monoclinic potassium copper indium selenide (K2CuIn3Se6) (space group C2/c, monoclinic) was studied in GGA-PBEsol, where its lattice parameter a equals 11.450 Å, its lattice constant b equals 11.458 Å, its lattice constant c equals 21.323 Å and its lattice angle β equals 97.94 deg.
When Ba2Cu3O4Cl2 (I4/mmm) is measured, the ordered moment is 0.61 μB (for Cu, 5 K, neutron powder diffraction). Within revTPSS, Ba2Cu3O4Cl2 (space group I4/mmm) is found to have a spin contribution to the Cu magnetic moment of 0.50 μB.
When Ba2B6O9(OH)4 (P21) is measured, the volume is 9.86 Å³/atom (296 K, diffraction). monoclinic Ba2B6O9(OH)4 (space group P21, monoclinic) was studied in PBE0, where its atomic volume equals 10.0 Å³ per atom.
In experiments on H3PO4 (P21/c), the volume is 9.01 Å³/atom (295 K, diffraction). Within HSE, monoclinic H3PO4 (phosphoric acid) (space group P21/c, monoclinic) is found to have an atomic volume of 10.9 Å³ per atom.
Within G₀W₀@PBE, trigonal Ca-Mg-Bi compound CaMg2Bi2 (space group P-3m1, trigonal) (on the r2SCAN+rVV10 structure) is found to have a calculated band gap of 1.17 eV.
scacchite (manganese chloride) (space group R-3m, rhombohedral) was studied in MS2, where its atomic volume equals 24.2 Å³ per atom.
In experiments on BaMoO4 (I41/a), the static permittivity is 9.84 (microwave dielectric measurement). scheelite-type barium molybdate (space group I41/a, tetragonal) was studied in PBE+U, where its low-frequency dielectric constant equals 10.7.
Experiment gives GeTe (Fm-3m) a volume of 27.27 Å³/atom (diffraction). alpha-germanium monotelluride was studied in optB88-vdW, where its atomic volume equals 28.4 Å³ per atom.
In the lab, AlAs (F-43m) shows a bulk modulus of 78.1 GPa. Within r2SCAN+rVV10, B3 aluminum arsenide is found to have a K_0 of 78 GPa.
Experiment gives Cu (Fm-3m) a longitudinal speed of sound of 5.01 km/s (approximate), a transverse speed of sound of 2.325 km/s (fcc) and a Debye temperature of 315 K (fcc, mean value). fcc copper was studied in r²SCAN, where its v_L equals 5.10 km/s, its shear wave velocity equals 2.50 km/s and its Debye temperature equals 363 K.
BaV2O6·H2O (space group P212121) was studied in r2SCANh, where its atomic volume equals 13.5 Å³ per atom.
monoclinic potassium gadolinium fluoride (K3GdF6) (space group P21/c, monoclinic) was studied in r2SCAN0, where its total magnetic moment per atom equals 0.70 μB/atom.
When CdSnAs2 (I-42d) is measured, the Debye temperature is 228 K (chalcopyrite, ceramic, calorimetric, heat capacity). chalcopyrite cadmium tin arsenide (space group I-42d, tetragonal) was studied in HSE, where its Debye temperature equals 239 K.
When LiZnP (F-43m) is measured, the volume is 16.08 Å³/atom (diffraction). Within r2SCAN+rVV10, Nowotny–Juza lithium zinc phosphide is found to have an atomic volume of 15.3 Å³ per atom.
In experiments on PbCu2O2 (C2/c), the band gap is 1.7 eV (powder, optical measurement). Within HSEsol, monoclinic lead copper oxide (PbCu2O2) (space group C2/c, monoclinic) is found to have a calculated minimum direct band gap of 1.78 eV.
Within HSE06+D3, cubic BaB6 (barium hexaboride) (space group Pm-3m, cubic) is found to have a K_0 of 159 GPa.
Measurements on Y3Fe5O12 (Ia-3d) find a volume of 11.79 Å³/atom (diffraction). Within revPBE, YIG (YIG) is found to have an atomic volume of 12.2 Å³ per atom.
Measurements on HgIn2Se4 (I-4) find a = 5.764, c = 11.8 Å. defect chalcopyrite mercury indium selenide was studied in DFT-LDA, where its lattice parameter a equals 5.757 Å and its lattice constant c equals 11.413 Å.
When Sn (Fd-3m) is measured, the zone-centre TO phonon is 6 THz (α (diamond type)) and the zone-centre LO phonon is 6 THz, or 200 cm⁻¹ (α, 90 K, inelastic neutron scattering). alpha-tin was studied in revPBE+D3, where its zone-center TO phonon frequency equals 185 1/cm and its LO phonon frequency at Γ equals 185 1/cm.
triclinic AgPd(IO3)3 (space group P-1, triclinic) was studied in HSE06+D3, where its formation energy equals -0.23 eV per atom.
As measured, Ni2VGa (Fm-3m) has a = 5.806 Å (diffraction). L21 Ni2VGa was studied in GGA-PBE, where its lattice parameter a equals 5.807 Å.
Measurements on Ti2InC (P63/mmc) find a bulk modulus of 148 GPa (211 MAX phase, hexagonal, powder, 300 K, high-pressure synchrotron XRD in DAC). Within SCAN, hexagonal titanium indium carbide (Ti2InC) (space group P63/mmc, hexagonal) is found to have a K_0 of 142 GPa.
In experiments on Al2O3 (R-3c), the longitudinal speed of sound is 10.85 km/s (α-corundum structure, polycrystal, bulk density 3.974 g/cm3), the transverse speed of sound is 6.373 km/s (polycrystal, 298 K, ultrasonic interferometry) and the Debye temperature is 1000 K (sapphire, approximate value). Within r²SCAN, alpha-Al2O3 (space group R-3c) is found to have a v_L of 10.9 km/s, a shear wave velocity of 6.43 km/s and a Debye temperature of 1038 K.
As measured, K3Ta2AsSe11 (Cc) has a volume of 27.78 Å³/atom (diffraction). Within HSE, monoclinic K3Ta2AsSe11 (space group Cc, monoclinic) is found to have an atomic volume of 29.7 Å³ per atom.
In experiments on AgGaS2 (I-42d), the shear modulus is 19 GPa, the Young's modulus is 52 GPa, the Poisson's ratio is 0.37, the C11 is 87.9 GPa (tetragonal, single crystal, 298 K), the C12 is 58.4 GPa (tetragonal, single crystal, 298 K) and the C13 is 59.2 GPa (chalcopyrite, Brillouin scattering). Within vdW-DF-cx, chalcopyrite silver thiogallate (space group I-42d, tetragonal) is found to have a modulus of elasticity in shear (isotropic) of 16.7 GPa, a polycrystalline elastic modulus E of 46.4 GPa, a polycrystalline Poisson's ratio ν of 0.387, an elastic stiffness coefficient c11 of 88.6 GPa, an elastic stiffness coefficient c12 of 61.9 GPa and an elastic stiffness coefficient c13 of 60.3 GPa.
Experiment gives YSb (Fm-3m) a cohesive energy of 911 kJ/mol (heats of formation). Within r2SCAN+rVV10, rock salt yttrium antimonide is found to have a binding energy per atom relative to free atoms of 4.97 eV per atom.
In the lab, HfPdSn (F-43m) shows a = 6.299 Å (diffraction). Within revPBE, half-Heusler HfPdSn (space group F-43m, cubic) is found to have a lattice parameter a of 6.400 Å.
niobium iron antimonide half-Heusler was studied in r2SCANh, where its atomic volume equals 17.1 Å³ per atom.
Experiment gives Y3Ga5O12 (Ia-3d) a shear modulus of 92 GPa (garnet, single crystal, average from measured elastic constants, Brillouin scattering), a Young's modulus of 235 GPa (garnet, single crystal, average from measured elastic constants, Brillouin scattering), a Poisson's ratio of 0.28 (garnet, single crystal, average from measured elastic constants, Brillouin scattering), a C11 of 287 GPa (single crystal) and a C12 of 117 GPa (garnet). Within B3LYP, cubic Y3Ga5O12 (yttrium gallium garnet) (space group Ia-3d, cubic) is found to have a modulus of elasticity in shear (isotropic) of 88.3 GPa, a polycrystalline elastic modulus E of 224 GPa, a polycrystalline Poisson's ratio ν of 0.271, an elastic stiffness coefficient c11 of 272 GPa, an elastic stiffness coefficient c12 of 110 GPa and an elastic stiffness coefficient c13 of 110 GPa.
As measured, BaLa2ZnO5 (I4/mcm) has a volume of 15.37 Å³/atom (diffraction). Within revPBE+D3, tetragonal barium lanthanum zinc oxide (BaLa2ZnO5) (space group I4/mcm, tetragonal) is found to have an atomic volume of 15.3 Å³ per atom.
cubic ScF3 (scandium trifluoride) (space group Pm-3m, cubic) was studied in r²SCAN, where its elastic stiffness coefficient c33 equals 272 GPa, its elastic stiffness coefficient c44 equals 19.3 GPa and its elastic stiffness coefficient c66 equals 19.3 GPa.
In the lab, RuO2 (P42/mnm) shows a formation enthalpy of -1.054 eV/atom (298 K, Kubaschewski thermochemical tables). RuO2 (space group Pa-3) was studied in r²SCAN, where its formation energy equals -1.12 eV per atom.